* TiSiN$_{2}$O (Cc, no. 9): PBEsol (remark: doubtful: it includes the strain energy of another functional's geometry) formation energy from the elements -1.72 eV per atom
* Re$_{3}$B (Cmcm, no. 63), biaxially strained by -1% in the (001) plane: PBEsol cell volume per atom 12.1 Å³/atom; vs experimental value: unstrained Re3B (Cmcm): volume 12.21 Å³/atom (diffraction)